{"formula": "orthorhombic molybdenum silicide (MoSi2)", "sg": "Fddd, no. 70", "xc": "DFT (r2SCAN)", "cell volume per atom [Å^3/atom]": 13, "observed": "MoSi2 (I4/mmm): volume = 13.42 Å³/atom (diffraction)"}
{"formula": "tetragonal ordered RhGa0.5Al0.5", "sg": "P4/mmm, no. 123", "xc": "DFT (r2SCAN)", "mass density [g/cm^3]": 9.40, "energy above the convex hull of competing phases [meV atom⁻¹]": 2, "crystal binding energy relative to isolated atoms [eV atom⁻¹]": 5.26, "DOS at the Fermi level [per eV per atom]": 0.27}